Simulation summary

rhombohedral Bi2Se3 (R-3m, No. 166), -1.2% [11-20] uniaxial strain
functional: rVV10
volume: 29.8 Å³ per atom
expt.: unstrained Bi2Se3 (R-3m): volume = 28.38 Å³/atom (diffraction)

trigonal Ta2Te3Se (P-3m1, No. 164)
functional: HSE06+D3(BJ)
computed band gap: 0.00 eV

rhombohedral HfCdAs2 (R-3m, No. 166)
functional: SevenNet-l3i5 (machine-learned potential)
volume: 22.1 Å³ per atom

Sc3Ti3W2Zn4 (I4/mmm)
functional: PBEsol
volume: 16.6 Å³ per atom

trigonal Nb3HfCN3 (P3m1, No. 156), lattice fixed to that of HfZr3CN3
functional: HISS+SOC
computed band gap: 0.00 eV

monoclinic Ga2Cu2SeTe3 (C2, No. 5), under biaxial strain of -3.6% in the (001) plane
functional: HSE06
longest distance from Te to its first shell of neighbours: 2.627 Å
strain normal to the (001) plane: 3.297 %

trigonal Al4AsP3 (P3m1, No. 156)
functional: PBEsol
formation energy: -0.53 eV per atom

tetragonal Sr4S3Se (P4/mmm, No. 123), at a pressure of 0.5 GPa
functional: r²SCAN+D4
volume: 27.9 Å³ per atom

orthorhombic NiRuW2 (Pmm2, No. 25), +2% [001] uniaxial strain
functional: PBEsol
remark: doubtful: the average over energy may be far from the value at the Fermi level itself, and can even change the other way
density of states within about 0.2 eV of the Fermi level: 0.933 states/eV per atom

tetragonal Al8NiSc2 (P4/mmm, No. 123)
functional: MACE-MPA-0 (machine-learned potential)
elastic constant C44: 73.80 GPa
Poisson's ratio (Hill average): 0.231
longitudinal speed of sound in a polycrystal: 7.605 km/s
transverse speed of sound in a polycrystal: 4.498 km/s
elastic Debye temperature: 581.9 K

orthorhombic GeSi3 (Cmcm, No. 63)
functional: PBEsol
volume: 20.6 Å³ per atom

trigonal SrGe2Te3 (P-3m1, No. 164)
functional: r2SCAN
lattice constant a: 4.389 Å
lattice constant c: 10.94 Å
density: 5.601 g/cm³
mean distance to the nearest neighbour: 3.082 Å

cubic Ti2BaKO6 (Fm-3m, No. 225)
functional: HSE06
volume: 12.3 Å³ per atom

AlSiCN (P3m1), -3% biaxial strain in the (11-20) plane
functional: PBEsol
lowest optical phonon at the zone centre (negative if imaginary): 238.8 cm⁻¹
mean lattice thermal conductivity at 300 K: 342.3 W/(m K)
lattice thermal conductivity across the c axis at 300 K: 384.5 W/(m K)
lattice thermal conductivity along the c axis at 300 K: 257.8 W/(m K)
mean lattice thermal conductivity at 300 K with a single isotope of each element: 355.3 W/(m K)

rhombohedral V4Si3Ge (R3, No. 146)
functional: PET-OMAD-S (machine-learned potential)
lowest optical phonon at the zone centre (negative if imaginary): 143.4 cm⁻¹

orthorhombic NbSi4C2Ge3 (Imm2, No. 44)
functional: MACE-MPA-0 (machine-learned potential)
bulk modulus: 90 GPa

tetragonal Pb2Co2Sr (I4/mmm, No. 139)
functional: LDA
lowest optical phonon at the zone centre (negative if imaginary): 53.40 cm⁻¹

Sc2CS (R3m)
functional: vdW-DF
volume: 16.0 Å³ per atom

Sb4SeS (P-1)
functional: r²SCAN+rVV10
lowest optical phonon at the zone centre (negative if imaginary): 33.27 cm⁻¹

InGaTeS2 (Cmc21)
functional: PBE0
computed band gap: 2.52 eV

trigonal K3H2F (P-3m1, No. 164)
functional: PBEsol
computed smallest direct gap: 3.871 eV

InGaSSe (R3m), -3% biaxial strain in the (0001) plane
functional: vdW-DF-cx
volume: 24.8 Å³ per atom

rhombohedral MoV2N3 (R32, No. 155)
functional: HSE12s
bulk modulus: 408 GPa

rhombohedral In2GaNaF6 (R-3m, No. 166)
functional: LDA
hole mass (harmonic mean over directions): 1.639 m_e

LiZrIrSn (F-43m)
functional: PBEsol
elastic constant C44: 105.1 GPa
Poisson's ratio (Hill average): 0.280
longitudinal speed of sound in a polycrystal: 4.998 km/s
transverse speed of sound in a polycrystal: 2.764 km/s
elastic Debye temperature: 360.2 K

cubic AlPtV (F-43m, No. 216)
functional: BEEF-vdW
highest zone-centre vibration of the computed cell: 333.2 cm⁻¹

cubic InRuLi2 (F-43m, No. 216)
functional: HSE12
bulk modulus: 83 GPa

tetragonal SnPd5Se2 (I4/mmm, No. 139), under biaxial strain of +3% in the (001) plane
functional: r²SCAN+D3(BJ)
remark: doubtful
energy relative to the unstrained cell: 10.24 meV/atom

rhombohedral Al6CuAuBa2 (R-3m, No. 166)
functional: PET-OMat-S (machine-learned potential)
remark: without LO-TO splitting
highest zone-center phonon frequency: 466 cm⁻¹

tetragonal AlSr3 (P4/mmm, No. 123)
functional: PBEsol
resistivity times mean free path, ρλ (mean over directions): 22.47 10⁻¹⁶ Ω m²
resistivity times mean free path, ρλ (in the basal plane): 23.39 10⁻¹⁶ Ω m²
resistivity times mean free path, ρλ (along c): 20.82 10⁻¹⁶ Ω m²
Poisson's ratio (Hill average): 0.239
longitudinal speed of sound in a polycrystal: 3.356 km/s
transverse speed of sound in a polycrystal: 1.965 km/s

rhombohedral Ge2SeTe (R3m, No. 160), uniaxially strained by +3% along [1-100], zero transverse strain
functional: r²SCAN+rVV10
energy relative to the unstrained cell: 5.444 meV/atom
uniaxial stress, positive in tension: 2.095 GPa

trigonal BeSrPH (P3m1, No. 156)
functional: HLE17
computed band gap: 2.31 eV